Computed values

Y8CGe3Te4 (space group R-3m, No. 166)
functional: r²SCAN
unit-cell edge length a: 8.316 Å
c-axis lattice parameter: 21.21 Å

2H β-gallium selenide
functional: r2SCAN+D3(BJ)
unit-cell edge length a: 3.755 Å
c-axis lattice parameter: 16.04 Å
expt.: a = 3.755 Å (β (GaS type), β assignment uncertain)

Ti3O4 (space group Fmmm, No. 69)
functional: r²SCAN
unit-cell edge length a: 5.831 Å
lattice parameter b: 5.858 Å
c-axis lattice parameter: 8.175 Å
theoretical density: 4.939 g/cm^3
mean NN distance: 2.054 Å
mean interatomic distance between titanium and its 6 nearest neighbouring atoms: 2.064 Å

LuCo3B2 (space group P6/mmm, No. 191)
functional: r²SCAN
unit-cell edge length a: 4.934 Å
c-axis lattice parameter: 2.956 Å
expt.: a = 4.959, c = 3.035 Å (diffraction)